Calculations on orthorhombic ordered Hg<sub>0.25</sub>Cd<sub>0.75</sub>O (Pmmm) with DFT (LDA) yield an average volume per atom of 13.0 A^3/atom. With DFT-PBEsol, we obtain for A15 elemental iron (Pm-3n) (+2.4% biaxial strain in the (001) plane) an average volume per atom of 11.3 A^3/atom. Measurements on unstrained Fe (Im-3m) find a volume of 11.77 Å³/atom (300 K, diffraction). With DFT-HSE06, we obtain for orthorhombic LaPt<sub>2</sub>Y (Amm2) (+1.6% biaxial strain in the (001) plane) an average volume per atom of 24.1 A^3/atom. Calculations on tetragonal Al<sub>3</sub>Co<sub>2</sub>Ru (P4/mmm) with DFT-r2SCAN yield an average volume per atom of 12.0 A^3/atom. With HSE06+D3, we obtain for NBrCl (P-1) (+1.6% biaxial strain in the (100) plane) an average volume per atom of 30.3 A^3/atom. Calculations on monoclinic CrV (C2/c) with MACE-MPA-0 (machine-learned potential) yield an average volume per atom of 12.4 A^3/atom. Calculations on hexagonal CHfSbTi (P-6m2) with PET-OMat-S (machine-learned potential) yield an average volume per atom of 16.3 A^3/atom. Calculations on triclinic NbS<sub>8</sub>SnWZr (P-1) with SG4 yield an average volume per atom of 21.3 A^3/atom. Calculations on tetragonal CaS<sub>4</sub>W (I4<sub>1</sub>/a) with vdW-DF2 yield an average volume per atom of 26.2 A^3/atom. Calculations on rhombohedral AsHMg<sub>2</sub> (R-3m) with PET-OMat-S (machine-learned potential) yield an average volume per atom of 16.1 A^3/atom. With DFT-r2SCAN, we obtain for trigonal FH<sub>2</sub>K<sub>3</sub> (P-3m1) an average volume per atom of 21.0 A^3/atom. With PET-OMat-S (machine-learned potential), we obtain for rock-salt baria (at 2 GPa) an average volume per atom of 21.5 A^3/atom.